First-principles data

crystal, symmetry, case, method, remark, result, measured
Fe4CoRh, F-43m, -, r²SCAN, -, "elastic stiffness coefficient c44 71.48 GPa; largest local magnetic moment (spin contribution) 2.891 μB; ν_VRH 0.316; speed of sound (longitudinal, polycrystalline) 5.709 km s⁻¹; v_t (polycrystal) 2.962 km s⁻¹; elastic Debye temperature θ_D 425.0 K", -
Hf5MoCo4, P4/mmm, [100]–[001] shear strain: +1.5%, v2-sregTM, -, density of states within about 0.2 eV of the Fermi energy 0.657 states/eV per atom; DOS spin polarization near E_F 35.69 %; largest local magnetic moment (spin contribution) 1.215 μB, -
Sn2C7Si, Cm, -, PET-OMAD-S (machine-learned potential), without LO-TO splitting, highest optical phonon frequency at Γ 1053 cm^-1, -
Pb4SnSe2Te3, I4mm, -, HSE, -, calculated E_g 0.48 eV, -
Ta2NbPO10, Cm, -, HSE, -, calculated smallest direct gap 3.947 eV, -
ScPt6Cd, P4/mmm, -, SevenNet-l3i5 (machine-learned potential), -, mean atomic volume 16.4 Å³ per atom, -
CoRh6Ni, I4/mmm, constrained to the CoRh6Pt lattice, HSE, -, calculated E_g 0.00 eV, -
BaGdS2, R-3m, biaxially strained by -1.2% in the (0001) plane, PET-OMat-S (machine-learned potential), -, strain energy per atom 2.107 meV/atom; direction-averaged in-plane stress σ_ip (positive for tension) -1.050 GPa, -
RbIrSbO6, P312, -, N12, -, mean atomic volume 16.9 Å³ per atom, -
PbSe, Pm-3m, 6 GPa, DFT-LDA, -, density of states within about 0.2 eV of the Fermi energy 0.477 states/eV per atom; average Fermi velocity 6.546 10⁵ m/s, -
matlockite-type BiOBr, -, biaxially strained by -3% in the (001) plane, evGW0@r2SCAN, -, lowest photon energy hν with α ≥ 10 μm⁻¹ 5.370 eV; reflectivity at 589 nm 16.39 %; refractive index at a wavelength of 589 nm 2.361; optical constant k at λ = 589 nm 0.000; refractive index at a wavelength of 193 nm 3.334; optical constant k at λ = 193 nm 1.657, "BiOBr (layered BiOBr, P4/nmm): refractive index 2.2 (nanostructure, at 1550 nm, in the basal plane, spectral ellipsometry)"
VRh8, I4/mmm, -, HSE, -, calculated E_g 0.00 eV, -
MoZrN2, P-6m2, -, r²SCAN, -, density of states within about 0.2 eV of the Fermi energy 0.397 states/eV per atom, -
Co2Ru4Ni6Cu3, C2/m, -1.5% uniaxial strain along [010], GGA-PBEsol, -, density of states within about 0.4 eV of the Fermi energy 1.196 states/eV per atom; DOS spin polarization near E_F -13.14 %; largest local magnetic moment (spin contribution) 0.971 μB; strain energy per atom 2.454 meV/atom; uniaxial stress (tension positive) -4.724 GPa, -
TaCo4Al5, P4/mmm, -, PET-OMat-S (machine-learned potential), -, "elastic stiffness coefficient c44 132.2 GPa; ν_VRH 0.259; speed of sound (longitudinal, polycrystalline) 6.421 km s⁻¹; v_t (polycrystal) 3.663 km s⁻¹; elastic Debye temperature θ_D 520.8 K", -
Pt7Al, Fm-3m, +2% uniaxial strain parallel to [111], SCAN+rVV10, "doubtful: the average over energy may be far from the value at the Fermi level itself, and can even change the other way", density of states within about 0.2 eV of the Fermi energy 0.999 states/eV per atom, -
Pd2MnGa, Fm-3m, -, r2SCAN-L, -, magnetic moment per atom 1.05 Bohr magnetons per atom, -
UNi6Ge6, P6/mmm, -, rVV10, -, mean atomic volume 14.6 Å³ per atom, -
U2RhCd8, P4/mmm, -, DFT-LDA, doubtful: it includes the strain energy of another functional's geometry, formation energy 0.23 eV/atom, -
Nb2V2Cr6CoNi, P2/m, -, r²SCAN, -, density of states within about 0.4 eV of the Fermi energy 1.247 states/eV per atom, -
Ni2Ru3, Immm, -, DFT-LDA, doubtful: it includes the strain energy of another functional's geometry, formation energy 0.15 eV/atom, -
Cu3AuMg6, Amm2, -, SevenNet-l3i5 (machine-learned potential), -, bulk modulus B_0 56 GPa, -
K2PbCl4, C2/m, -, GGA-PBEsol, -, bulk modulus B_0 16 GPa, -
Na4TeO5, I4, +0.5% biaxial strain in the (110) plane, HLE16, -, calculated E_g 2.49 eV, -